According to DFT (LDA), monoclinic ordered Mg0.5Zn0.5O (C2/m) (-2.4% uniaxial strain along [100]) has a computed smallest valence-to-conduction band gap at the same k-point of 2.473 eV. In the lab, Mg0.5Zn0.5O (alloy, P63mc) shows a band gap of 4.5 eV (film). At the PBE+D3 level, monoclinic Bi3SbSeTe5 (Cm) (+2% biaxial strain in the (100) plane, other dimensions held) (remark: doubtful: the gap is so narrow that the bands may be crossed or inverted) shows a computed smallest valence-to-conduction band gap at the same k-point of 0.116 eV. According to DFT (LDA), CuIn4GaS8 (F-43m) (-2% biaxial strain in the (111) plane) has a cell volume per atom of 20.0 Å^3/atom. According to HSE06@PBE, tetragonal GeO2 (I41/amd) has a computed smallest valence-to-conduction band gap at the same k-point of 4.778 eV. Measurements on GeO2 (rutile, P42/mnm) find an optical gap of 5.35 eV (direct-allowed transition).